First-principles data

Within SevenNet-0 (machine-learned potential), Nb8Al (C2/m) is found to have a cell volume per atom of 18.0 Å³/atom.
Within DFT-r2SCAN, CsGe2KSb2 (P3m1) is found to have a cell volume per atom of 34.3 Å³/atom.
BeMg2SeTe4Zn2 (Cm) was studied in DFT-r2SCAN, where its cell volume per atom equals 28.0 Å³/atom.
Within DFT-HSE06, Ag6AlInMg8 (I4/mmm) is found to have a cell volume per atom of 19.1 Å³/atom.
C5FeS5 (C2/c) (at 6 GPa) was studied in rVV10, where its cell volume per atom equals 17.1 Å³/atom.
Within DFT (LDA), Si2Te (Cmcm) is found to have a cell volume per atom of 24.5 Å³/atom.
InAl3N3Sb (Cm) was studied in DFT-r2SCAN, where its cell volume per atom equals 16.2 Å³/atom.
Within MS1, Ti4AuAsP2 (P-6m2) is found to have a cell volume per atom of 16.6 Å³/atom.
Within DFT-r2SCAN, Cu2Ga4Pd2Y3 (Cm) ((001) biaxial strain, ε = +4.5%) is found to have a cell volume per atom of 19.1 Å³/atom.
Ca2CdSe4Zn (Amm2) was studied in DFT-r2SCAN, where its cell volume per atom equals 30.3 Å³/atom.
Si3Ti2Zr (I4/mmm) was studied in DFT-r2SCAN, where its cell volume per atom equals 17.2 Å³/atom.
Al5FePdSr (Imm2) was studied in DFT-PBEsol, where its cell volume per atom equals 18.0 Å³/atom.
C10H8N2S (P-1) was studied in rVV10, where its cell volume per atom equals 10.1 Å³/atom. As measured, it has a volume of 10.49 Å³/atom (120 K, diffraction).
Hf3NbO8 (Cmmm) was studied in WC, where its cell volume per atom equals 10.6 Å³/atom.
O4Pb3 (Pbam) (at 6 GPa) was studied in SevenNet-l3i5 (machine-learned potential), where its cell volume per atom equals 15.9 Å³/atom. Experiment gives O4Pb3 (P42/mbc) at ambient pressure a volume of 18.20 Å³/atom (293 K, diffraction).
Within DFT-r2SCAN, CsI2KO6 (Pm) ((001) biaxial strain, ε = +1.5%) is found to have a cell volume per atom of 19.5 Å³/atom.
Within rVV10, Rn (P6_3/mmc) (remark: doubtful: two programs disagree under rVV10) is found to have a cell volume per atom of 58.8 Å³/atom.
Within DFT-HSE06, wurtzite AlN (P6_3mc) is found to have a cell volume per atom of 10.4 Å³/atom. Measurements on it find a volume of 10.43 Å³/atom (diffraction).
Ge7Pb2Sn3 (Cm) was studied in DFT-PBEsol, where its cell volume per atom equals 28.4 Å³/atom.
MgPb2ZnS4 (I-4) (at 3 GPa) was studied in DFT-PBEsol, where its cell volume per atom equals 21.6 Å³/atom.
Ge2InTe3 (Immm) ((001) biaxial strain, ε = -1.5%) was studied in DFT-r2SCAN, where its cell volume per atom equals 27.5 Å³/atom.
AgAuBr4 (C2/m) was studied in PET-MAD-S 1.6+D3(BJ) (machine-learned potential), where its cell volume per atom equals 30.1 Å³/atom.
Within EAM (force field), Co2NiPt (P4/mmm) is found to have a cell volume per atom of 11.7 Å³/atom.
Within DFT-r2SCAN, Sc2LiAgS4 (Ima2) is found to have a cell volume per atom of 18.8 Å³/atom.